We ran DFT (PBEsol) on monoclinic K₂HOCl (P2₁/m, No. 11) (uniaxial strain ε = +2% along [001]) and found that its strain energy is 0.798 meV/atom and its σ_uniaxial (tensile > 0) is 0.623 GPa.
When rhombohedral dimolybdenum trioxide (Mo₂O₃) (R3̄c, No. 167) (uniaxial strain ε = +0.5% along [112̄0]) is calculated with HSE06 hybrid DFT, the computed bandgap is 0.00 eV.
We ran r²SCAN+D4 on trigonal Ca₂SF₂ (P3̄m1, No. 164) (remark: without LO-TO splitting) and found that its highest-frequency Γ mode without LO–TO splitting is 333 cm⁻¹.
We ran DFT (PBEsol) on orthorhombic ordered NaAuSe₁.₅S₀.₅ (Amm2, No. 38) (remark: without LO-TO splitting) and found that its highest-frequency Γ mode without LO–TO splitting is 307 cm⁻¹.
When orthorhombic Sc₂AsSe (Pmmn, No. 59) is calculated with HSE06 hybrid DFT, the DOS within ~0.2 eV of E_F is 0.247 states/eV per atom.
We ran PET-OMat-S (machine-learned potential) on trigonal Y₃AsS₂ (P3̄m1, No. 164) and found that its Voigt–Reuss–Hill shear modulus is 45.55 GPa, its Hill-averaged Young's modulus is 116.0 GPa, its elastic stiffness constant C11 is 143.8 GPa, its elastic stiffness constant C12 is 47.20 GPa, its elastic stiffness constant C13 is 65.45 GPa and its elastic stiffness constant C33 is 123.8 GPa.
When rhombohedral La₂Rh (R3̄m, No. 166) is calculated with rMGGAC, the DOS within ~0.2 eV of E_F is 1.038 states/eV per atom and the average band velocity magnitude at E_F is 3.401 10⁵ m/s.
We ran r2SCAN meta-GGA on orthorhombic SiPb (Iba2, No. 45) and found that its mean atomic volume is 27.3 Å3/atom.
When tetragonal MnCo₂Pd (P4mm, No. 99) is calculated with HLE17, the DOS within ~0.2 eV of E_F is 0.636 states/eV per atom, the average band velocity magnitude at E_F is 3.468 10⁵ m/s, the spin polarisation near the Fermi level is -65.79 % and the largest single-site spin moment (m_max) is 3.962 μB.
In the lab, AgAlSe2 (chalcopyrite, I-42d) shows a band gap of 2.55 eV. We ran evGW@r²SCAN on tetragonal silver aluminium diselenide (AgAlSe₂) (P4₂/m, No. 84) and found that its computed bandgap is 4.43 eV.
We ran r²SCAN+D4 on rhombohedral BaMg₂As₂O₈ (R3̄, No. 148) (pressurized to 1.5 GPa) and found that its ε(0) is 8.9.
In experiments on unstrained Mn3Si (Fm-3m), the band gap is 0 eV (a metal, no gap). When cubic trimanganese silicide (Mn₃Si) (Fm3̄m, No. 225) (uniaxial strain ε = -2.4% along [001]) is calculated with WC, the computed bandgap is 0.00 eV.
When orthorhombic NaMg₃ZnPAs₂ (Pmm2, No. 25) is calculated with r2SCAN meta-GGA, the mean atomic volume is 22.7 Å3/atom.
We ran HSE06+D3(BJ) on monoclinic ordered GaAlTe₀.₅Se₂.₅ (Cm, No. 8) and found that its hole conductivity effective mass (directional harmonic mean) is 0.367 m_0, its maximum phonon frequency at Γ (simulation cell) is 347.9 cm⁻¹ and its ΔH_mix relative to GaAlSe₃ (Cmc21) and GaAlTe₃ (Cmc21) is 21.93 meV/atom.
We ran DFT (PBEsol) on orthorhombic Ti₄C₃N (Cmmm, No. 65) and found that its computed bandgap is 0.00 eV.
When InAl3N4 (Amm2) (-1.6% uniaxial strain along [100]) is calculated with HSE06 hybrid DFT, the computed bandgap is 3.12 eV.